DFT results

Formula & Symmetry & System & Functional & Volume [Å³/atom] & expt. \\
\hline
antifluorite magnesium stannide & #225 & - & DFT-PBEsol & 25.5 & volume = 25.80 Å³/atom (diffraction) \\
antifluorite rubidium sulfide & #225 & - & PBE+D3(BJ) & 38.1 & volume = 37.31 Å³/atom (diffraction) \\
bismuth telluride & #166 & - & GFN1-xTB (tight binding) & 30.3 & volume = 33.87 Å³/atom (diffraction) \\
α-zirconium & #194 & - & MS2 & 23.2 & volume = 23.28 Å³/atom (diffraction) \\
RuFeSi4 & P4/mmm & - & AM05 & 13.6 & - \\
HfZrCSe & #160 & (0001)-plane biaxial strain: +2.4% & SevenNet-0 (machine-learned potential) & 16.9 & - \\
CdHgSeTe & #160 & under uniaxial strain of +1% in the [0001] direction & Stillinger-Weber (force field) & 31.0 & - \\
Si$_{3}$C$_{2}$Ge & #156 & at p = 5 GPa & GFN1-xTB (tight binding) & 14.4 & - \\
tin germanide SnGe$_{9}$ & #44 & - & DFT-r2SCAN & 24.0 & - \\
Na$_{2}$ClF & #123 & - & SevenNet-l3i5 (machine-learned potential) & 19.1 & - \\
Nb-Pt-Zn compound Nb$_{4}$PtZn & #12 & - & DFT-PBEsol & 16.7 & - \\
barium zirconium tin oxide Ba$_{2}$ZrSnO$_{6}$ & #123 & (001)-plane biaxial strain: +1% & DFT-PBEsol & 14.6 & - \\